Q: What does HSE06+D3 give for Cr1 O5 P1 in Pnma, orthorhombic?
A: The net magnetic moment μ is 0.00 μB per atom.

Q: What does HSE06 give for monoclinic NaNiO2?
A: The ΔEf is -1.35 eV/atom.

Q: What does derived from diffusion Monte Carlo on cohesion (with LDA's fixed nodes) and from the RPA on formation and cohesion (on r²SCAN's orbitals) give for BaMg2Se3 in Immm?
A: The cohesive energy missed by the RPA is 0.21 eV/atom.

Q: What does diffusion Monte Carlo on cohesion (with LDA's fixed nodes) give for Al1 Sb3 Sr3 in Cmce, orthorhombic?
A: The E_coh (DMC) is 3.374 eV/atom.

Q: What does r²SCAN+U give for As1 Co1 Li1 O4 in Pnma, orthorhombic?
A: The bulk elastic modulus is 93 GPa.

Q: What does r²SCAN+rVV10 give for SiS in Pnma?
A: The signed distance to the hull of all other phases (positive above) is 448 meV atom⁻¹ and the atomisation energy per atom is 4.06 eV/atom.

Task: estimate the r²SCAN+rVV10 result for Cd4SeS3 in Pmn21.
Answer: mean atomic volume 25.8 A^3/atom

Task: estimate the the RPA on the bulk modulus (on r²SCAN's orbitals) result for Nb3 P2 in Pnma, orthorhombic.
Answer: RPA bulk modulus 206 GPa

Q: What does r²SCAN give for bridgmanite (MgSiO3) in Pnma, orthorhombic?
A: The electronic part of the relative permittivity at the r²SCAN level is 3.18.
As measured, MgSiO3 (Pbca) has an electronic permittivity of 2.66 (along c, 60 K, polarised infrared reflectance).

Task: estimate the r²SCAN result for Bi1 Ho5 Ni2 in I4/mcm, tetragonal.
Answer: elastic shear modulus 23 GPa and elastic modulus (E) 61 GPa

Q: What does r²SCAN+U give for Fe3O2(O2)3 in R-3m?
A: The volumetric mass density is 4.12 g cm⁻³, the signed distance to the hull of all other phases (positive above) is 257 meV atom⁻¹ and the density of states at the Fermi energy is 0.06 per eV per atom.

Task: estimate the r²SCAN result for Fe7 Mn2 in P-3m1, trigonal.
Answer: bulk elastic modulus 140 GPa

Q: What does r²SCAN+rVV10 give for S1 Se1 Zr1 in P3m1, trigonal?
A: The mean atomic volume is 24.3 A^3/atom.

Task: estimate the r²SCAN+DMFT at 300 K with a fixed double counting, paramagnetic result for Fe1 Ir3 Y2 in P63/mmc, hexagonal (double counting: fixed, kelvin: 300).
Answer: paramagnetic DMFT band gap 0.0 eV, largest persistent on-site moment along one axis in the paramagnetic DMFT solution 1.24 μB and largest unscreened (instantaneous) local moment along one axis within DMFT 2.23 μB

Task: estimate the HSE06 result for cotunnite-type BaBr2.
Answer: theoretical direct band gap 5.34 eV

Task: estimate the UppASD on a fit to orders in HSE06 result for Ni3 O4 in Cmmm, orthorhombic.
Answer: T_N used for spin dynamics 549 K, maximum spin-wave frequency at 300 K 21.1 THz and linewidth of the highest spin-wave mode at T = 300 K 1.7 THz

Q: What does r²SCAN+U+rVV10 give for wurtzite CoO?
A: The volumetric mass density is 5.26 g cm⁻³ and the signed distance to the hull of all other phases (positive above) is 26 meV atom⁻¹.
In the lab, CoO (rock salt, Fm-3m) shows a density of 6.438 g/cm³ (299 K, X-ray density).

Q: What does r²SCAN give for antiperovskite Mn3ZnN in Pm-3m?
A: The volumetric mass density is 6.59 g cm⁻³, the signed distance to the hull of all other phases (positive above) is -19 meV atom⁻¹ and the density of states at the Fermi energy is 0.54 per eV per atom.

Q: What does r²SCAN+U give for double perovskite Sr2NiWO6 in I4/m, tetragonal?
A: The mean atomic volume is 12.3 A^3/atom.
As measured, it has a volume of 12.22 Å³/atom (diffraction).

Q: What does HSE06 give for delafossite CuScO2 in R-3m, rhombohedral?
A: The theoretical band gap is 3.60 eV.
In experiments on it, the optical gap is 3.88 eV (3-layer polytype, powder, UV-vis absorption spectra).

Task: estimate the r²SCAN result for Ac1 O4 Ta1 in Cmc21, orthorhombic.
Answer: elastic shear modulus 72 GPa and elastic modulus (E) 186 GPa

Q: What does revTPSS give for Ge1 Nb1 Y1 in P4/nmm, tetragonal?
A: The mean atomic volume is 20.9 A^3/atom.

Task: estimate the r²SCANh result for wolframite-type ScTaO4 (metal: Li, role: anode).
Answer: mean discharge potential against lithium with a lower cut-off of 0.05 V 0.80 V, Li storage capacity down to 0.05 V 462 mAh/g and volume expansion on discharge to 0.05 V vs. Li metal 52 %

Q: What does r²SCAN give for B6 Ta3 Ti2 in Cmmm, orthorhombic?
A: The volumetric mass density is 10.28 g cm⁻³, the signed distance to the hull of all other phases (positive above) is 26 meV atom⁻¹, the atomisation energy per atom is 7.30 eV/atom and the density of states at the Fermi energy is 0.18 per eV per atom.